Computed values

Formula; Symmetry; System; Theory; Remark; Result; observed
Cu₃Ni₂; C2/m, #12; (001) in-plane biaxial strain of -1%; EAM (force field); -; volume 11.5 Å³ per atom; -
VLiSe₂; R3̄m, #166; -; DFT (PBEsol); -; "lattice constant a 3.645 Å; lattice constant c 18.72 Å; density 4.993 g/cm³; mean distance to the nearest neighbour 2.585 Å; shortest distance from Li to its first shell of neighbours 2.694 Å; longest distance from Li to its first shell of neighbours 2.694 Å"; -
HfAl₂SrO₆; R32, #155; -; MACE-MPA-0 (machine-learned potential); without LO-TO splitting; highest zone-center phonon frequency 776 cm⁻¹; -
Mo₂Se₃Te; P3m1, #156; -; HSE06@PBE; -; calculated band gap 1.00 eV; Mo2Se3Te (alloy, P63/mmc): optical gap 1.42 eV (1 layer, photoluminescence peak)
SnLiCsN₂; P4̄m2, #115; (001) in-plane biaxial strain of +0.5%; DFT (PBEsol); -; mean electron effective mass 0.20 electron masses; -
Hf₂BiKO₆; Fm3̄m, #225; -; r²SCAN+SOC; -; volume 13.9 Å³ per atom; -
LiAgCuS2; C2/m; on the lattice of LiAgCuSe2; DFT (PBEsol); -; density of states within about 0.2 eV of the Fermi level 0.328 states/eV per atom; -
LiLaGeP2; Pmmm; -; DFT (PBEsol); without LO-TO splitting; highest zone-center phonon frequency 376 cm⁻¹; -
Zn₂STe; P3m1, #156; -; Stillinger-Weber (force field); -; volume 24.3 Å³ per atom; -
Co₂OS; P6̄m2, #187; -; DFT (PBEsol); -; formation energy -0.48 eV per atom; -
Mo4Se7S; -; sheet; MS2; doubtful; ionization potential 5.44 eV; -
h-MgO; P63/mmc; -; DFT (PBEsol); -; calculated smallest direct gap 3.284 eV; MgO (NaCl type, Fm-3m): band gap 8.0 eV
α-quartz GeO2; P3221; -; r2SCAN meta-GGA; -; "shear modulus (Hill average) 27.14 GPa; Young's modulus (Hill average) 66.78 GPa; elastic constant C11 62.05 GPa; elastic constant C12 23.85 GPa; elastic constant C13 25.22 GPa"; "C11 64 GPa (single crystal, Brillouin scattering), C12 25.1 GPa (single crystal, Brillouin scattering), C13 32 GPa (single crystal, Brillouin scattering); GeO2 (amorphous): Young's modulus 43 GPa; GeO2 (amorphous, vitreous): shear modulus 18.1 GPa (298 K)"
triiron silicide; Pm3̄n, #223; -; DFT (PBE); -; net magnetic moment 1.61 μB per atom; Fe3Si (D0_3 (AlFe3 type), Fm-3m): saturation moment per atom 1.21 μB (6.5 K)
SiGe₃O₈; Immm, #71; (001) in-plane biaxial strain of -1%; DFT (PBE); -; "lattice constant a 5.653 Å; lattice constant b 6.182 Å; lattice constant c 6.285 Å; density 5.655 g/cm³; mean distance to the nearest neighbour 1.833 Å; shortest distance from O to its first shell of neighbours 1.791 Å"; -
fluorite calcium fluoride; -; (111) in-plane biaxial strain of -0.5%; DFT-LDA; -; calculated band gap 7.41 eV; unstrained CaF2 (Fm-3m): band gap 12.0 eV (298 K)
Al₂ZnP₂I₂; R3m, #160; -; r²SCAN+rVV10; -; density of states within about 0.4 eV of the Fermi level 0.320 states/eV per atom; -
TaBiTe₂Se₂; -; free-standing 2D crystal; DFT (PBEsol); -; work function 5.12 eV; -
4H-zinc(II) sulfide; -; (0001) in-plane biaxial strain of +0.75%; PBEsol+U; -; hole mass (harmonic mean over directions) 0.400 m_e; unstrained ZnS (phase not stated): hole mass 0.57 m_e (weighted average)
AlGa₂In₂As₅; R3m, #160; [11̄00] axis strained uniaxially by -1%; DFT (PBE); -; mean transverse strain 0.250 %; -
NiZn₂O₃; P3̄m1, #164; (0001) in-plane biaxial strain of -1%; DFT (PBE); -; net magnetic moment 0.00 μB per atom; -
cadmium(II) fluoride; -; free-standing 2D crystal; r2SCAN meta-GGA; without LO-TO splitting; highest zone-center phonon frequency 324 cm⁻¹; -
TaPbSbO₆; F4̄3m, #216; -; DFT (PBE); -; mean electron effective mass 0.36 electron masses; -
PtPdMn2; C2/m; -; DFT (PBEsol); "not the ground state; doubtful"; "density of states within about 0.2 eV of the Fermi level 0.885 states/eV per atom; spin polarisation near the Fermi level -15.76 %"; -